Calculated properties

CsDySb2Se5 (space group Pnma) by HSE06 hybrid DFT (remark: 4f levels left out) -> calculated minimum direct energy gap 1.52 eV
niobium oxide (NbO2) (space group P21/c) by HSE06 hybrid DFT -> calculated minimum direct energy gap 1.57 eV
cesium indium antimonide (Cs8In27Sb19) (space group R3) by HSE06 hybrid DFT -> calculated minimum direct energy gap 0.55 eV
CsRb2Re4Te10Tl (space group R3) by HSE06 hybrid DFT -> calculated minimum direct energy gap 1.63 eV
magnesium mercury telluride (MgHgTe2) (space group R3m) by HSE06 hybrid DFT -> calculated minimum direct energy gap 1.03 eV
Cs2Hg2Sb4SnZn (space group C222) by HSE06 hybrid DFT -> calculated minimum direct energy gap 0.61 eV, calculated energy gap including spin-orbit interaction 0.42 eV, density ρ 5.67 g/cm3, decomposition energy (negative if stable) 39 meV/atom
ZnGeClF3 (space group P213) by HSE06 hybrid DFT -> calculated minimum direct energy gap 5.53 eV, density ρ 2.72 g/cm3, decomposition energy (negative if stable) 41 meV/atom
F6SiSn (space group R-3m) by HSE06+D3 -> calculated minimum direct energy gap 6.72 eV, density ρ 4.58 g/cm3, decomposition energy (negative if stable) 23 meV/atom
CdCl2GeP2Sn (space group P3m1) by r2SCANh -> calculated minimum direct energy gap 1.54 eV, density ρ 3.98 g/cm3, decomposition energy (negative if stable) 60 meV/atom
rhenium silicide (Re4Si7) (space group P-4c2) by HSE06 hybrid DFT -> calculated minimum direct energy gap 1.12 eV; vs experimental value: ReSi1.75 (alloy, triclinic, P1): smallest direct gap = 0.36 eV (298 K, optical measurements)
beta-AlCuO2 by HSE06 hybrid DFT -> calculated minimum direct energy gap 2.15 eV
cadmium hafnium nitride (CdHfN2) (space group P3m1) by r2SCAN meta-GGA -> calculated minimum direct energy gap 1.45 eV
potassium zinc tin germanide (K4Zn2Sn12Ge9) (space group P42/mmc) by HSE06 hybrid DFT -> calculated minimum direct energy gap 0.78 eV
cesium sodium tin antimonide (CsNaSn2Sb2) (space group P3m1) by HSE06 hybrid DFT -> calculated minimum direct energy gap 0.56 eV
calcium magnesium cadmium telluride (CaMgCd2Te4) (space group Pmn21) by HSE06 hybrid DFT -> calculated minimum direct energy gap 2.36 eV, density ρ 4.47 g/cm3, decomposition energy (negative if stable) 79 meV/atom
BaBiIO2 (space group I41/amd) by HSE06+D3 -> calculated minimum direct energy gap 4.26 eV, density ρ 7.03 g/cm3, decomposition energy (negative if stable) 6 meV/atom
PbBi2Te2Se2 (space group R-3m) by r2SCAN+rVV10 -> calculated minimum direct energy gap 0.57 eV
silver cadmium indium antimonide (AgCd2InSb4) (space group Pc) by HSE06 hybrid DFT -> calculated minimum direct energy gap 0.24 eV
yttrium scandium oxide (Y3ScO6) (space group R-3) by HSE06 hybrid DFT -> calculated minimum direct energy gap 6.22 eV
thorium arsenide (Th3As4) (space group I-43d) by HSE06 hybrid DFT -> calculated minimum direct energy gap 0.78 eV, calculated energy gap including spin-orbit interaction 0.43 eV, density ρ 9.52 g/cm3, decomposition energy (negative if stable) -113 meV/atom; vs experimental value: band gap = 0.43 eV (experimental value quoted from the Gmelin handbook)
bismuth nickel oxide (BiNiO3) (space group R3) by r2SCAN+U -> calculated minimum direct energy gap 1.20 eV
As6Ge6Mo3S15Se2Te5W8 (space group P3) by HSE06 hybrid DFT -> calculated minimum direct energy gap 0.82 eV
mercury aluminum tin arsenide (HgAl2SnAs4) (space group I-42m) by HSE06 hybrid DFT -> calculated minimum direct energy gap 0.96 eV, calculated energy gap including spin-orbit interaction 0.84 eV, density ρ 5.50 g/cm3, decomposition energy (negative if stable) 18 meV/atom
β-Bi2O3 by HSE06 hybrid DFT -> calculated minimum direct energy gap 2.68 eV; vs experimental value: band gap = 2.58 eV (β, tetragonal)
weberite-type Ag2O7Te2 by HSE06 hybrid DFT -> calculated minimum direct energy gap 0.70 eV
lead magnesium selenide (Pb4MgSe5) (space group I4) by HSE06 hybrid DFT -> calculated minimum direct energy gap 1.47 eV
YRh(BO3)2 (space group R-3) by HSE06 hybrid DFT -> calculated minimum direct energy gap 4.02 eV
Ge3S8Se3W4 (space group P3) by HSE06 hybrid DFT -> calculated minimum direct energy gap 2.30 eV
Ag3BeCuSSe7Si2Zn (space group P1) by r2SCANh -> calculated minimum direct energy gap 2.28 eV, density ρ 5.20 g/cm3, decomposition energy (negative if stable) 34 meV/atom
fergusonite LaNbO4 (space group C2/c) by HSE06 hybrid DFT -> calculated minimum direct energy gap 5.44 eV, calculated energy gap including spin-orbit interaction 5.37 eV; vs experimental value: optical gap = 4.35 eV (from a fit that allows for excitons, at an unstated temperature, by diffuse reflectance, on a powder), band gap = 4.35 eV (monoclinic fergusonite, powder, UV-vis diffuse reflectance)
SrLaO2(O2) (space group Cm) by HSE06 hybrid DFT -> calculated minimum direct energy gap 2.08 eV
Au3Bi2PbPt2Sc5Sn2 (space group Imm2) by HSE06 hybrid DFT -> calculated minimum direct energy gap 0.51 eV, density ρ 10.05 g/cm3, decomposition energy (negative if stable) 5 meV/atom